DFT results

At the PET-OMat-S+D3(BJ) (machine-learned potential) level, TaVO$_{5}$ [#107] shows an atomic volume of 17.4 Å^3/atom. When TaVO5 (Pnma) is measured, the volume is 16.19 Å³/atom (diffraction).
At the PET-OMAD-S (machine-learned potential) level, K$_{2}$S$_{3}$ [#36] (+3% isotropic strain within the (001) plane) shows an elastic strain energy of 5.032 meV/atom and a mean biaxial stress (tension positive) of 1.011 GPa.
At the LDA level, In$_{2}$Ga$_{3}$As$_{5}$ [#44] (-0.8% isotropic strain within the (001) plane) shows an elastic strain energy of 0.992 meV/atom and a mean biaxial stress (tension positive) of -0.831 GPa.
At the WC level, Ni$_{2}$Cu$_{3}$Al$_{3}$ [#99] shows a calculated band gap of 0.00 eV.